crystal  symmetry  case  lab value  theory  remark  result
orthorhombic VNiB3  #51  -  -  r2SCAN  -  formation energy from the elements -0.57 eV per atom
hexagonal BaCuAu  #194  -  -  r²SCAN+rVV10  -  K_0 53 GPa
triclinic GdAg7HgSn3Te4Se8  #1  -  -  r²SCAN+rVV10  -  density ρ 6.30 g/cm^3; E_compound − E_competing phases 90 meV atom⁻¹; cohesive energy 3.24 eV per atom
cubic ordered InAs0.75P0.25  #215  -  -  r²SCAN+rVV10  -  volume 27.4 A^3/atom
HfGeO4  P1  -  -  r2SCAN  -  electron polaron level below the CBM 2.56 eV; electron self-trapping energy 1.16 eV; self-trapping energy of a metal- or metalloid-centered electron polaron 1.16 eV
monoclinic Ca7AgMg16F48  #12  -  -  r²SCAN0  -  formation energy from the elements -3.90 eV per atom
tetragonal La3InAs3  #129  -  -  r2SCAN  -  net magnetic moment μ 0.00 Bohr magnetons per atom
tetragonal CsBaCaH3S  #107  (001) face  -  r2SCAN  may be polar  surface formation energy 0.33 J/m^2
monoclinic IrPt3Pb4  #11  (001) face, slab: large  -  RPBE  -  H adsorption energy (RPBE) -0.33 eV; S adsorption energy (RPBE) -0.41 eV; RPBE adsorption energy difference E_ads(H) − E_ads(S) 0.09 eV
trigonal Ca2CuAl2Si3  #156  (01-11) face  -  PBEsol  -  surface formation energy 0.93 J/m^2
L10 NbIr  -  -  -  PBEsol  -  net magnetic moment μ 0.00 Bohr magnetons per atom
trigonal Mg2Si5C5O4  #156  -  -  r²SCAN+rVV10  -  formation energy from the elements -1.45 eV per atom
trigonal Pt3AgSn4  #164  -  -  r2SCAN  -  shear modulus 21 GPa; elastic modulus 60 GPa
CaMgHf2N4  P2/c  (10-1) surface  -  r2SCAN  -  surface formation energy 1.26 J/m^2
tetragonal Mn2RuIr3  #123  (103) face  -  PET-MAD, on structures that it relaxed and DFT didn't  on (103), next to Ir and Mn  activation energy for N2* dissociation (ML potential energies and geometries) 0.67 eV; E_TS for N2 dissociation (relaxed and evaluated with an ML potential) -0.18 eV; MLIP energy of adjacent coadsorbed N2 fragments (MLIP-relaxed structures) -2.33 eV
monoclinic BiSbSe2S  #12  -  -  r²SCAN+D4  -  shear modulus 16 GPa; elastic modulus 41 GPa
triclinic CdIn10SnTe12Se6  #1  -  -  r²SCAN+rVV10  -  formation energy from the elements -0.46 eV per atom
rhombohedral Ga13BiAs12  #146  -  -  r2SCAN  -  shear modulus 45 GPa; elastic modulus 112 GPa
rhombohedral MgV2O6  #148  -  -  r2SCAN  -  density ρ 3.44 g/cm^3; E_compound − E_competing phases 73 meV atom⁻¹; cohesive energy 5.72 eV per atom
tetragonal Ta4CoSe2  #139  -  -  r²SCAN+rVV10  -  K_0 88 GPa
Mg3NiV4P16O48  P2  (100) surface  -  r²SCAN+U  -  surface formation energy 0.96 J/m^2
cubic Ni3GeB  #204  -  -  r2SCAN  -  density ρ 7.83 g/cm^3; E_compound − E_competing phases 220 meV atom⁻¹; cohesive energy 4.88 eV per atom; DOS(E_F) 0.52 per eV per atom
K3SnBS5  Cm  -  -  r²SCAN+rVV10  -  K_0 18 GPa
MoGeSi  Pnma  -  -  LDA  -  density ρ 7.89 g/cm^3; E_compound − E_competing phases 29 meV atom⁻¹; DOS(E_F) 0.10 per eV per atom
orthorhombic MnCo2B  #62  (101) face  -  r2SCAN  -  surface formation energy 2.68 J/m^2
NiPt  P-3m1  -  NiPt (P4/mmm): formation enthalpy = -19 kJ/mol (298 K, calorimetry)  r2SCAN  -  formation energy from the elements -0.11 eV per atom
MgAl2CS2  P-3m1  -  -  r²SCAN+rVV10  -  shear modulus 44 GPa; elastic modulus 116 GPa
monoclinic KNa10Al11O22  #8  -  -  r2SCAN  -  net magnetic moment μ 0.00 Bohr magnetons per atom
LiCuMgSe2  P3m1  (0001) surface  -  r2SCAN  -  surface formation energy 0.39 J/m^2
Ti3WC4  P63mc  -  -  r2SCAN  -  K_0 297 GPa
tetragonal MnFeSb  #129  -  -  r2SCAN  -  shear modulus 36 GPa; elastic modulus 95 GPa
rhombohedral Ca3MgGa6O12(O2)  #160  -  -  HSE06  -  calculated band gap E_g 4.29 eV